r²SCAN gives monoclinic Cu2O19Rb2Si8 (space group P21/m, No. 11) a V/N of 15.3 Å³ per atom. In experiments on it, the volume is 15.23 Å³/atom (diffraction).